Simulation summary

Task: estimate the PET-MAD-S 1.6 (machine-learned potential) result for tetragonal AgPN2 (I-42d).
Answer: elastic modulus C44 91.87 GPa, Poisson's ratio (Voigt–Reuss–Hill average) 0.314, polycrystalline longitudinal sound velocity 6.798 km s⁻¹, transverse sound velocity v_t of the polycrystalline aggregate 3.540 km s⁻¹ and Debye temperature (elastic) 529.0 K

Q: What does SCAN give for cubic KTaO3 (Pm-3m)?
A: The calculated E_g (direct) is 3.179 eV.
Measurements on it find a smallest direct gap of 4.35 eV (single crystal, spectroscopic ellipsometry).